ordered AlP₀.₅Sb₀.₅ in R3m, at 4 GPa; r2SCAN; volume: 23.5 Å³ per atom
monoclinic HfO2 in P21/c, +2% uniaxial strain along [001]; GW (G0W0 from HSE06); calculated band gap E_g: 6.22 eV [expt.: unstrained HfO2 (monoclinic, P21/c): band gap = 5.7 eV]
M'-lutetium tantalate in P2/c, -2.4% biaxial strain in the (100) plane; DD-RSH-CAM; calculated band gap E_g: 6.79 eV
Hg1 K2 Se4 Sn1 in I-42m, at 1 GPa; r2SCAN; volume: 27.9 Å³ per atom [expt.: Hg1 K2 Se4 Sn1 (I-42m) at ambient pressure: volume = 28.27 Å³/atom (diffraction)]
ordered SnTe₀.₅S₁.₅ in R-3m; HSE06; calculated band gap E_g: 0.79 eV
Al1 Bi1 Mg2 O6 in R3; SevenNet-l3i5 (machine-learned potential); incompressibility: 157 GPa
Au4CuIn in C2/m, on the lattice of Au4AgIn; HSE06; electronic density of states near the Fermi level (within about 0.2 eV): 0.264 states/eV per atom
Au1 Cu1 Dy2 in Fm-3m, +3% shear strain between [110] and [001]; HSE06; magnetization M: 2.58 Bohr magnetons per atom